Zr4SiO10 (R-3m) | DFT-PBEsol | calculated bandgap: 2.48 eV
Sc<sub>3</sub>GaN<sub>4</sub> (P4/mmm) | DFT-PBEsol | average volume per atom: 10.8 Å3/atom
Ba2CaTeO6 (Fm-3m), at 12 GPa | DFT-PBE (remark: without LO-TO splitting) | maximum zone-center phonon frequency (no LO-TO splitting): 786 cm^-1; vs measured: Ba2CaTeO6 (Fm-3m) at ambient pressure: highest zone-centre phonon 748 cm⁻¹ (powder, Raman)
hcp Au (P63/mmc), +1.8% shear strain between [1-100] and [0001] | EAM (force field) | strain energy: 0.388 meV atom⁻¹ | shearing stress: 0.349 GPa